When RuB2 (space group Pmmn) is calculated with r2SCAN meta-GGA, the lattice constant a is 2.868 Å, the lattice constant b is 4.643 Å and the lattice constant c is 4.038 Å. In the lab, it shows a = 4.645, b = 2.865, c = 4.046 Å (orthorhombic layered, puckered boron honeycomb, powder x-ray diffraction, on the paper's own axes).
When trigonal AlSc$_{5}$N$_{6}$ (space group P-3m1) is calculated with r2SCAN meta-GGA, the lattice constant a is 3.135 Å and the lattice constant c is 15.31 Å.
When tetragonal CdF$_{2}$ (space group P4$_{2}$/mnm) is calculated with DFT (PBEsol), the volume is 15.2 Å³ per atom. As measured, CdF2 (Fm-3m) has a volume of 13.03 Å³/atom (diffraction).
When the (001) cubic CoAsTe surface (space group P2$_{1}$3) (8.9 Å film) is calculated with r2SCAN meta-GGA, the ionization energy is 4.90 eV.
When GdLa3O (space group Cmmm) is calculated with r2SCAN meta-GGA, the density of states within about 0.4 eV of the Fermi level is 0.876 states/eV per atom and the largest spin moment on one atom is 8.021 μB.
We ran DFT (PBEsol) on the (100) tetragonal Sn$_{2}$Ir$_{2}$Ba surface (space group I4/mmm) (6.7 Å film) and found that its work function is 3.51 eV.
We ran MVS on the (101) tetragonal NiRu$_{4}$Y$_{5}$ surface (space group P4/mmm) (6.6 Å film) and found that its density of states within about 0.2 eV of the Fermi level is 0.873 states/eV per atom.
We ran r2SCAN meta-GGA on a neutral vacancy on the Ni sublattice in spinel Co$_{2}$NiS$_{4}$ (28-atom cell) and found that its mean outward shift of the defect site's first shell of neighbours is 0.026 Å and its largest shift of a host atom is 0.032 Å.